Simulation summary

- KCaI3 in P4/mbm: PW91 formation enthalpy -1.8 eV atom⁻¹
- ordered Ba0.5Sr0.5HfO3 in P4/mmm: DFT-PBEsol formation enthalpy -3.6 eV atom⁻¹
- wurtzite AlN in P63mc, +1.2% axial strain in the [0001] direction: PBE+D3(BJ) calculated energy gap 4.3 eV [experiment: unstrained AlN (hexagonal, P63mc): band gap 6.28 eV (0 K)]
- AlB2-type ZrB2: DFT-PBEsol elastic stiffness constant C33 453.7 GPa, elastic stiffness constant C44 265.9 GPa, polycrystalline Poisson's ratio ν (Hill average) 0.134, aggregate compressional wave velocity VP 9.634 km s⁻¹, isotropic aggregate VS 6.265 km s⁻¹, Debye temperature ΘD from the average sound velocity 946.6 K [experiment: C33 436.1 GPa (single crystal, 300 K), C44 247.5 GPa (single crystal, 300 K), Poisson's ratio 0.15 (hexagonal), Debye temperature 585 K (calorimetric, low temperature, acoustic modes only convention, low-temperature heat capacity)]
- ThPt3 in Pm-3m: SevenNet-0 (machine-learned potential) volume 19 A^3/atom
- CuO in P42/mmc: vdW-DF-cx electronic DOS in a window of about ±0.2 eV centered on the Fermi energy 0.537 states/eV per atom, average vF 3.080 10⁵ m/s
- HfMo5N6 in P-6m2: optB88-vdW electronic DOS in a window of about ±0.4 eV centered on the Fermi energy 0.632 states/eV per atom
- BiScSe2Te in R3m: hybrid DFT (HSE06) calculated Eg^dir 1.905 eV
- Ba2SiN2Cl2 in C2/m: r2SCAN+rVV10 Debye temperature ΘD from the average sound velocity 209.3 K
- Li4ScNbN4 in P2/m: DFT-PBEsol reciprocal of the direction-averaged inverse hole effective mass 0.478 m0
- AuInO2 in P3m1: DFT-PBEsol mass density 8.652 g/cm3, average nearest-neighbor distance 2.149 angstrom, lattice parameter a 3.642 angstrom, cell length c 5.743 angstrom, average In-site bond length (4 nearest neighbors) 2.149 angstrom
- Cd4Sn3Pb in I-42m: DFT-PBEsol formation enthalpy 0.1 eV atom⁻¹
- HfGe4SiN8 in C2/m, -2.25% axial strain in the [001] direction: GLLB-SC calculated Eg^dir 2.181 eV
- ordered Cd0.75Hg0.25Se in R3m: DFT-PBEsol formation enthalpy -0.5 eV atom⁻¹
- ordered W0.6Mo0.4N in Cm, -1% (100) biaxial strain: DFT (r2SCAN) longest center-to-vertex distance in the N coordination polyhedron 2.230 angstrom, strain perpendicular to the (100) plane 0.946 %
- RhCuAl2 in C2/m: PW91 electronic DOS in a window of about ±0.2 eV centered on the Fermi energy 0.358 states/eV per atom, average vF 6.966 10⁵ m/s
- Pt2HgTe3 in P-3m1: DFT-PBEsol electronic DOS in a window of about ±0.4 eV centered on the Fermi energy 0.254 states/eV per atom
- SnSiO3 in Cm: SevenNet-l3i5+D3(BJ) (machine-learned potential) lowest optical-branch frequency at the BZ center (negative for an imaginary mode) 51.99 cm-1
- Pb2SSe in Amm2: rev-vdW-DF2 reciprocal of the direction-averaged inverse hole effective mass 0.216 m0
- CuBiSeCl2 in Cmcm, (001) in-plane biaxial strain of +2.4%, no out-of-plane cell relaxation: rev-vdW-DF2 (remark: doubtful) average of the two in-plane principal stresses (tension taken as positive) 1.695 GPa
- ordered Al1.5Ga0.5O3 in R3: DFT-PBEsol lattice parameter a 4.832 angstrom, cell length c 13.12 angstrom, mass density 4.631 g/cm3, average nearest-neighbor distance 1.873 angstrom, shortest O–X distance (X in the first shell) 1.867 angstrom, longest center-to-vertex distance in the O coordination polyhedron 2.094 angstrom
- ordered InTe0.5Se0.5 in P-6m2: r2SCAN+D3(BJ) effective mass of electrons 0.10 m0
- TiSSe in R3m, keeping the MoSSe lattice: DFT-PBE electronic DOS in a window of about ±0.2 eV centered on the Fermi energy 0.360 states/eV per atom, average vF 1.984 10⁵ m/s
- Cs6OBr4 in R-3c, -0.75% biaxial strain in the (10-10) plane: PET-OMAD-S (machine-learned potential) E_strain 0.363 meV/atom, average of the two in-plane principal stresses (tension taken as positive) -0.183 GPa
- Pb3SnO4 in I4mm: DFT (LDA) (remark: doubtful: it includes the strain energy of another functional's geometry) relative energy E_rel (reference: P4mm ordering) -13.14 meV/atom
- Si3C in R3m: DFT (r2SCAN) volume 15 A^3/atom
- Na2La2Si3O10 in I4/mmm: DFT-PBE calculated Eg^dir 3.463 eV
- Pb2NiN2 in I4/mmm: rev-vdW-DF2 volume 17 A^3/atom
- CdGeSe2 in I4/mcm: DFT (LDA) (remark: doubtful: it relaxed to a cell whose proportions differ from the given one's by over 8%) volume 23 A^3/atom
- La3ScBr3 in Pm-3m: WC electronic DOS in a window of about ±0.2 eV centered on the Fermi energy 1.358 states/eV per atom
- L12 Pt3Zn in Pm-3m, +3% axial strain in the [001] direction: DFT (r2SCAN) electronic DOS in a window of about ±0.2 eV centered on the Fermi energy 0.904 states/eV per atom, E_strain 5.582 meV/atom, σ (uniaxial, tension positive) 4.277 GPa
- YSc2N3 in Cmcm, -0.75% axial strain in the [010] direction: DFT-PBE longest center-to-vertex distance in the N coordination polyhedron 2.373 angstrom, mean ε_trans 0.304 %